formula	symmetry	system	functional	remark	result	lab value
CaSi2	-	(11-20) film, about 10 Å thick, with Sr for the outermost Ca	PBE	-	average DOS within approximately ±0.2 eV of the Fermi level 0.240 states/eV per atom	-
NiCo4Gd	Cmmm, #65	-	WC	-	theoretical band gap 0.00 eV	-
ScGeBiTe4	R3m, #160	-	r2SCAN+rVV10	-	ΔE_f -0.59 eV/atom	-
Pd2Te2SeS	P3m1, #156	substitutional I on the Se site (site 2 of 2), 1 out of 6	SevenNet-0 (machine-learned potential)	doubtful: it includes the strain energy of another functional's geometry	substitutional energy 0.28 eV	-
SnZnCTe	R3m, #160	(11-20) face, 7.6 Å thick film	PBEsol	-	nearest-neighbor distance averaged over all atoms 2.169 Å; geometric slab thickness excluding atomic radii 6.926 Å; shortest interatomic contact 1.946 Å	-
Ge2BiSbS5	Cm	-	PBEsol	-	average volume per atom 23.3 Å³ per atom	-
Si4Ge3C	P-43m, #215	-	PBEsol	-	average DOS within approximately ±0.4 eV of the Fermi level 0.102 states/eV per atom; G_VRH 65.25 GPa; VRH-averaged elastic modulus E 160.7 GPa; enthalpy of mixing ΔH_mix from the F-43m end members SiGe and SiC 257.4 meV/atom; Hill-averaged Poisson ratio 0.232; hardness (Vickers, empirical estimate) 9.853 GPa	-
LuPdIn	P31m	neutral Pd-on-Lu antisite, 27-atom cell	PBEsol	-	average DOS within approximately ±0.4 eV of the Fermi level 0.564 states/eV per atom	-
ζ-Nb4C3	-	(11-20) face, 7.8 Å thick film	r2SCAN	-	work function Φ 3.56 eV	-
HfSiO4	Cmmm, #65	-	SCAN	-	theoretical E_g^dir 2.319 eV	-
zinc blende CuCl	-	(110) face, 9.4 Å thick film	PBEsol	-	theoretical E_g^dir 1.135 eV	bulk CuCl (F-43m): band gap = 3.31 eV
BiSb3S2Te4	Cm	P substituting for S (next to 3 Bi), 1 in 6	LDA	doubtful: it includes the strain energy of another functional's geometry	substitutional energy 1.55 eV	-
Co4NbTi	F-43m, #216	neutral Nb antisite on the Ti site, supercell size: 24 atoms	PBE	doubtful	total spin moment m_s of the cell 5.567 μ_B	-
SnGePAs	Cm, #8	neutral Sn antisite on the P site, relative to the pure elements, supercell of 36 atoms	PBEsol	-	E_f 0.37 eV	-
NbHfO4	I4_1/a, #88	(001) face, 10.4 Å thick film	WC	-	theoretical band gap 0.00 eV	-
rock salt ScS	-	(110) face, 14.6 Å thick film	PBE	doubtful: it includes the strain energy of another functional's geometry	surface formation energy 0.95 J m-2	-
Ge3H	-	two-dimensional (2D) nanosheet, Br substituted for the outermost H atoms	PBE	-	nearest-neighbor distance averaged over all atoms 2.412 Å; out-of-plane distance between the outermost atoms 12.14 Å; shortest interatomic distance between a substituted site and the remainder of the film 2.339 Å	-
Zn4CuMgO6	P3m1, #156	substitutional Al on the Zn site (site 4 of 4), 25% Al doping	PBE	doubtful: the cells may differ in a second way, such as a distortion that only some of them made, so their differences needn't come from the stated change	average DOS within approximately ±0.4 eV of the Fermi level 0.142 states/eV per atom	-
alpha-Al2O3	-	-	PBE0@PBE	-	theoretical band gap 8.47 eV	band gap = 8.8 eV (α (sapphire))
α-GeSe	Pnma, #62	two-dimensional (2D) nanosheet, N = 2 layers	rSCAN	-	CBM depth below vacuum 3.55 eV	GeSe (Pnma): electron affinity = 4.27 eV (ionisation energy less the band gap)
Zn3CdS2Se2	P3m1, #156	substitutional Al on the Zn site (next to 4 S), 16.7% Al doping	PBE	-	lattice parameter along the a axis 4.065 Å; lattice constant c 13.22 Å; average of the 4 shortest interatomic distances from the doping site 2.393 Å; volumetric strain based on volume per atom 1.558 %	-
ordered Mg0.5Zn0.5O	P3m1, #156	-	PBEsol	-	G_VRH 42.82 GPa; VRH-averaged elastic modulus E 115.8 GPa; elastic constant C11 198.2 GPa; elastic constant C12 112.5 GPa; elastic constant C13 98.61 GPa; elastic constant C33 169.4 GPa	-
SnC	P6_3mc, #186	(10-10) face, 6.2 Å thick hydrogen-passivated film	vdW-DF-C09	doubtful: it includes the strain energy of another functional's geometry	E_surf with the bulk solid and H2 molecules as reference states -0.048 J m-2	-
AlGaMgO4	R3m	-	PBE	-	average volume per atom 10.6 Å³ per atom	-
AlGaIn2Sb4	P3m1, #156	(11-20) face, 8.9 Å thick film	PBEsol	-	CBM depth below vacuum 3.89 eV	-
cubic CdTe	F-43m, #216	(110) face, 4.6 Å thick film	PBE	-	E_vac − E_VBM 5.31 eV	ionisation energy = 5.8 eV ((110) face)
3R-WS2	-	two-dimensional (2D) nanosheet, N = 2 layers	PBE	doubtful	E_vac − E_VBM 5.33 eV	WS2 (R3m): ionisation energy = 5.74 eV (film, 1 layer)
SnMgO3	R3m, #160	(0001) biaxial strain ε_∥ = +2%, ordered-cell indexing	LDA	-	theoretical HOMO-LUMO gap 0.000 eV	-
CdLi2Cl4	Fd-3m, #227	-	PBEsol	-	orientationally averaged electronic relative permittivity ε_r,∞ 3.245; long-wavelength index of refraction (isotropic average) 1.802; birefringence Δn (n_e − n_o) 0.000	-
tetragonal spinel NbZnLiO4	-	-	PBEsol	-	lattice parameter along the a axis 6.064 Å; lattice constant c 8.347 Å	a = 6.082 Å (tetragonally distorted spinel)
wurtzite GaAs	-	(11-20) face, 10.0 Å thick film	PBE+D3	-	theoretical E_g^dir 1.266 eV	bulk GaAs (zincblende, F-43m): band gap = 1.42 eV (297 K, earlier measurement quoted from literature)
PtNiAl2	P21	-	PBEsol	-	shortest interatomic contact 2.447 Å	-